Crystal & Symmetry & System & Method & Remark & Result & measured \\
\hline
LiCaVO4 & Cmcm & - & r2SCAN & - & largest spin moment on one atom 0.000 μB & - \\
MoNb$_{3}$S$_{4}$Se$_{4}$ & P3m1 & - & r2SCAN & - & largest spin moment on one atom 0.001 μB & - \\
cubic perovskite lanthanum ferrite & - & at p = 2.5 GPa & r2SCAN & doubtful & largest spin moment on one atom 3.562 μB & LaFeO3 (Pnma) at ambient pressure: ordered moment = 4.6 μB (for Fe) \\
Cr$_{3}$Tl$_{2}$Se$_{6}$O$_{18}$ & P1 & - & PBE+U & - & largest spin moment on one atom 3.710 μB & - \\
Ba$_{2}$Co$_{6}$P$_{5}$ & I4/mmm & - & PBE & - & largest spin moment on one atom 0.120 μB & - \\
Ba2Sc2CoO6 & Fmmm & - & r2SCAN & - & largest spin moment on one atom 2.330 μB & - \\
Cr$_{2}$Fe$_{6}$P$_{3}$ & Pmmn & - & PBE & - & largest spin moment on one atom 2.060 μB & - \\
sodium manganese dioxide & P2/c & -2.4% biaxial strain parallel to (010), zero out-of-plane strain & PBEsol & - & largest spin moment on one atom 3.391 μB; energy relative to the unstrained cell 11.10 meV/atom; mean in-plane stress, positive in tension -6.933 GPa & unstrained NaMnO2 (C2/m): ordered moment = 2.92 μB (for Mn) \\